Simulation summary

DFT-r2SCAN run on Ni2Ge (space group P63/mmc) finished: heat of formation = -0.23 eV atom⁻¹ [observed: Ni2Ge (Pnma): formation enthalpy -110.1 kJ/mol]
Boltzmann equation in r2SCAN, with Au's mass set to 107.9 run on tetragonal Au4SiO4 (space group P42/n, #86), temperature: 300, mass of: Au, mass: 107.9 finished: wave-like tunneling fraction of the lattice thermal conductivity at room temperature from the Boltzmann transport equation in r2SCAN with the mass of one element altered = 5.18 %, 4-phonon to total scattering rate ratio τ_4ph⁻¹/τ_tot⁻¹ for heat-carrying modes with one element's mass rescaled (phonon BTE, r2SCAN, 300 K) = 11.0 %, mean free path above which phonons carry half of the heat at room temperature (Boltzmann transport equation, r²SCAN, altered mass for one element) = 39.7 nm, κL along a at room temperature (BTE, r2SCAN, one element's mass modified) = 4.33 W m⁻¹ K⁻¹, r2SCAN lattice thermal conductivity κ_lat in the b direction at room temperature from the Boltzmann transport equation with one element's mass altered = 4.33 W m⁻¹ K⁻¹, κph ∥ c (300 K, phonon BTE, DFT-r2SCAN, modified mass for one element) = 3.43 W m⁻¹ K⁻¹
Meep, on r2SCAN run on hexagonal NaLi2Pb3 intermetallic (space group P6/mmm, #191) finished: wire-grid extinction ratio (ER) at λ = 248 nm = 16.4 dB, wire-grid transmission for the passed polarisation at 248 nm = 43 %
G0W0 with spin-orbit coupling run on rhombohedral lutetium aluminum oxide (Lu3AlO6) (space group R-3, #148) finished: calculated band gap Eg = 6.68 eV
Boltzmann equation in the hybrid HSE06 run on defect chalcopyrite ZnGa2Te4, temperature: 700, grain: 20 finished: average κL at 700 K (HSE06, BTE) = 2.08 W m⁻¹ K⁻¹, smallest eigenvalue of κ_lat (HSE06, phonon BTE, T = 700 K) = 1.95 W m⁻¹ K⁻¹, κL,max/κL,min at 700 K (HSE06, BTE) = 1.21, mean relative phonon linewidth at 700 K (BTE, HSE06) = 2.75 %, relative coherence contribution to the lattice thermal conductivity at 700 K (BTE, HSE06) = 3.79 %, average lattice thermal conductivity at 700 K for a grain size of 20 nm (BTE, HSE06) = 0.862 W m⁻¹ K⁻¹
PBEsol, Reuss's bound at 300 K run on MgTe (space group F-43m) finished: PBEsol Reuss bulk modulus KR at room temperature = 35.5 GPa
DFT-r2SCAN run on orthorhombic strontium calcium tungsten oxide (Sr2CaWO6) (space group Pmmn, #59), (010) slab (remark: perhaps lowered by a distortion) finished: surface energy σ = 0.87 J/m²
DFT-r2SCAN run on cubic copper tantalum telluride (Cu3TaTe4) (space group P-43m, #215) finished: elastic shear modulus = 23 GPa, E-modulus = 57 GPa
DFT-PBEsol run on orthorhombic YPdGa intermetallic (space group Pnma, #62) finished: cell volume per atom = 19.1 Å³/atom
an optimally tuned hybrid (PBE-based, with a spin-orbit correction) run on monoclinic Cu2ZnSiSeS3 (space group Cm, #8) finished: excess of the minimum direct energy gap over Eg as predicted by the optimally tuned hybrid = 0.00 eV
DFT-r2SCAN run on orthorhombic yttrium tungsten boride (YWB4) (space group Pbam, #55) finished: cell volume per atom = 10.6 Å³/atom
DFT-r2SCAN run on ilmenite CdSnO3 finished: clamped-ion permittivity ε∞ computed with the r2SCAN functional = 4.33
r2SCAN+rVV10 run on orthorhombic Ge2S3 (space group Pnma, #62) finished: density ρ = 3.87 g/cm3, energy above the convex hull of competing phases = 83 meV per atom, cohesive energy = 3.75 eV atom⁻¹
DFT-r2SCAN run on X2-Lu2SiO5 (space group C2/c), (10-1) surface finished: ionisation energy = 7.12 eV
perturbation theory (r2SCAN) run on In3AsSe3 (space group Cm) finished: clamped-ion permittivity ε∞ used for AMSET transport calculations = 8.0
HSE06+D3 run on tetragonal silver indium gallium telluride (Ag2InGaTe4) (space group I-4, #82) finished: calculated min. direct gap = 1.27 eV, calculated electronic band gap Eg with SOC included = 1.03 eV, density ρ = 6.15 g/cm3, energy above the convex hull of competing phases = 2 meV per atom [observed: AgGa0.5In0.5Te2 (alloy, I-42d): band gap 1.14 eV (film, optical absorption), band gap 1.12 eV (film, 295 K, optical absorption edge)]